Calculated properties

Na₅TaO₅ (space group C2/c) was studied in r²SCAN, where its electron effective mass for density of states calculations equals 0.54 mₑ, its minimum directional electron effective mass equals 0.50 mₑ, its m*e along the heaviest axis equals 0.58 mₑ, its CB to CB+1 separation ΔE at the CBM k-point equals 1.06 eV, its hole density-of-states effective mass equals 10.53 mₑ and its minimum eigenvalue of the hole effective-mass tensor equals 4.73 mₑ.
CsCdSb(SO4)3 (space group P63) was studied in PBEsol, where its total magnetic moment per atom equals 0.0 μB/atom.
AgBiSe₂ (silver bismuth selenide) (space group I4₁/amd) was studied in r2SCAN+rVV10, where its average volume per atom equals 25 A^3/atom. Measurements on AgBiSe2 (R-3m) find a volume of 24.77 Å³/atom (diffraction).
Rb2BeF6 (space group Fm-3m) was studied in r²SCAN, where its ΔEf equals -2.4 eV per atom.
Within PBEsol, Hf₃CN₂ (space group Immm) (wavelength: 800, thickness: 10) is found to have a CIE 1976 colour parameter b* of 52, a C*ab of 53, a planar-surface αs of 29 %, a T_vis (daylight, 10 nm thick film) of 72 %, a hyperbolic window width ΔE of 0.00 eV and a reflectance difference between polarizations at 800 nm of 6 points.
TaC2O4 (space group Cm) was studied in r2SCAN+rVV10, where its total magnetic moment per atom equals 0.0 μB/atom.
Within r²SCAN, KNa₂Li(SO₄)₂ (space group P3) is found to have an optical dielectric constant of 2.27, a frequency of the lowest-lying optical mode of 94 1/cm, a max. Gamma-point phonon frequency (incl. LO/TO splitting) of 1242 1/cm and a 1/ε∞ − 1/ε_0 of 0.274.
Within r²SCAN, Ti₃N (space group P-31m) is found to have a ΔEf of -1.0 eV per atom.
Within PBEsol, Reuss's bound at 300 K, Ga3Si5P2 (space group I-4m2) is found to have a PBEsol Reuss bulk modulus KR at 300 K of 81.4 GPa.
A neutral C vacancy (V(C)) in Ti₂CS MAX phase (carbon chemical potential at its upper limit) was studied in r²SCAN, where its E_form equals 3.1 eV.
Within PBEsol, CuSe₂ (copper diselenide) (space group R-3m) is found to have a ΔEf of -0.1 eV per atom. When CuSe2 (phase not stated) is measured, the formation enthalpy is -10.3 kcal/mol, or -0.149 eV/atom (298 K).
Within PBEsol with the coupling to phonons, Ti3MoC4 (space group R-3m) is found to have a γ of 8.45 mJ/(mol K²).
Within HSE06, CsK2PdF5 (space group P4/mbm) is found to have a ΔEf of -2.4 eV per atom.
ScAl₃C₃ (space group P6₃/mmc) was studied in r2SCAN+rVV10, where its hole effective mass in the heaviest direction equals 1.11 mₑ, its vertical energy spacing from the valence band edge to the next band below equals 0.38 eV, its minimum interband spacing to the next-higher band over near-edge electron states equals 0.10 eV, its minimum splitting between the top two valence bands near the VBM equals 0.29 eV, its average effective mass of the heavier carrier equals 0.39 mₑ and its electron vs. hole anisotropy contrast equals 18.2.
Within r2SCAN+U, He₂MgNiF₆ (space group R-3) is found to have a density of 3.21 g cm⁻³ and an energy above the convex hull of competing phases of 57 meV per atom.
Pt₄Se₂SCl₂ (space group I-4m2) was studied in r²SCAN, where its average volume per atom equals 22 A^3/atom.